DFT results

Task: estimate the GGA-PBEsol result for orthorhombic CrPd3As2 [Ibam].
Answer: volume 15 Å³ per atom

Task: estimate the r²SCAN+rVV10 result for orthorhombic CoPt [Pnma].
Answer: volume 13 Å³ per atom
When CoPt (P4/mmm) is measured, the volume is 13.34 Å³/atom (diffraction).

Task: estimate the r²SCAN result for TaNb3Ni8Cu4 [Fmm2] (at 10 GPa).
Answer: volume 12 Å³ per atom

Task: estimate the rev-vdW-DF2 result for SnZnO2 [P21/m] (at 5 GPa).
Answer: volume 14 Å³ per atom

Q: What does PET-OMat-S (machine-learned potential) give for Ru7IrNi2 [P3m1]?
A: The volume is 13 Å³ per atom.

Task: estimate the r²SCAN+rVV10 result for trigonal Mg2Ga2S2Se3 [P-3m1].
Answer: volume 22 Å³ per atom

Task: estimate the GGA-PBEsol result for Pd3Fe7 [C2/m] (no spin).
Answer: volume 11 Å³ per atom

Q: What does HISS give for CrMg3 [I4/mmm]?
A: The volume is 21 Å³ per atom.